DFT-PBEsol gives YSc$_2$In$_3$S$_6$ (C2/m) a transverse speed of sound in a polycrystal of 2.595 km/s and an elastic Debye temperature of 304.0 K.

DFT-PBEsol predicts that Ti2TaAl9 (Fmmm) has a resistivity at 300 K of 14 μΩ cm.

PBE0 gives delafossite CuAlO2 (R-3m) (+0.5% biaxial strain in the (10-10) plane) a theoretical smallest direct gap of 4.836 eV.

DFT (LDA) gives moncheite (platinum ditelluride) (ε_[11$\bar{2}$0] = +1%, uniaxial) a theoretical band gap of 0.0 eV. When PtTe2 (layered 1T, P-3m1) is measured, the band gap is 0.5 eV (monolayer, scanning tunneling spectroscopy).

PET-MAD-S 1.6 (machine-learned potential) predicts that MgAu2ZnGa (P3m1) (remark: without LO-TO splitting) has a top optical phonon of 274 cm⁻¹.

DFT-PBEsol gives Ti$_3$Sn (Pm$\bar{3}$m) (biaxial ε$_∥$ = +0.8%, (001) plane) (remark: without LO-TO splitting) a top optical phonon of 255 cm⁻¹.

AM05 predicts that NbCu (P4/mmm) has a volume of 15 Å³ per atom.

PET-OMat-S (machine-learned potential) predicts that CsAlC2O6 (R-3) (remark: without LO-TO splitting) has a top optical phonon of 1404 cm⁻¹.

DD-r2SCANH gives zinc-blende MgSe (F-43m) (+2.4% biaxial strain in the (111) plane) a theoretical band gap of 4.3 eV. Experiment gives unstrained MgSe (zinc blende, F-43m) a band gap of 4.05 eV (300 K).

DFT-PBEsol gives silver dicyanamide (Pnma) (ε_[001] = -1%, uniaxial) (remark: without LO-TO splitting) a top optical phonon of 2336 cm⁻¹.

GLLB-SC gives ordered Ge$_{0.5}$Si$_{0.5}$S$_2$ (I$\bar{4}$) (remark: doubtful) a hole mass (harmonic mean over directions) of 1.333 m_e.

hybrid DFT (HSE06) gives NaLaVO4 (P4/nmm) (-2.25% uniaxial strain along [001], other dimensions held) (remark: not the ground state) a net moment of 0.1 μB per atom.

r2SCAN+rVV10 predicts that Na$_2$Hg$_2$TeSe (C2/m) has a mean electron mass of 0.32 electron masses.

hybrid DFT (HSE06) gives Ba$_2$ZnGe (Fm$\bar{3}$m) (lattice parameters set to Ba$_2$ZnSn values) (remark: without LO-TO splitting) a top optical phonon of 84 cm⁻¹.

r2SCAN0 gives Bi$_3$SbS$_4$Te$_2$ (Cm) (remark: doubtful: it includes the strain energy of another functional's geometry) an energy of mixing from Bi2S2Te and Sb2S2Te in the R3m structure of -8.865 meV/atom.

DFT-PBEsol gives CrFe$_4$Pd (F$\bar{4}$3m) (remark: doubtful) a net moment of 1.0 μB per atom.